DFT results

We ran r2SCAN+U on monoclinic CrB2O4 in P2_1/c (remark: the magnetic order is undecided) and found that its largest atomic moment is 3.14 μB, its magnetisation is 0.68 T and its lead of parallel spins over the best other order is 0.0 meV per magnetic atom.

We ran r2SCAN on BaLaAlO4 in P4/mmm and found that its density is 6.36 g/cm³ and its cohesive energy is 6.30 eV/atom.

When triclinic CoSi3BP4 in P1 is calculated with PBE, the energy of formation is -0.34 eV per atom.

We ran HSE06 on wurtzite MgTe and found that its calculated least direct gap is 3.30 eV, its density is 3.73 g/cm³ and its energy above competing phases is -506 meV/atom. As measured, it has a band gap of 3.49 eV (β, wurtzite, direct) and a density of 3.85 g/cm³ (wurtzite).

When Cu3Mo2O8(OH)2 in P-1 is calculated with r2SCAN, the largest atomic moment is 0.69 μB, the magnetisation is 0.00 T and the lead of parallel spins over the best other order is -2 meV per magnetic atom.

We ran HSE06 on tetragonal LiCuSe in P4/nmm and found that its calculated least direct gap is 2.01 eV.

We ran HSE06 on hexagonal KZnP in P6_3/mmc and found that its volume is 24.7 Å³ per atom. In experiments on it, the volume is 24.48 Å³/atom (diffraction).

We ran r2SCAN on tetragonal CsCrAs in P4/nmm and found that its net moment is 1.33 μB per atom.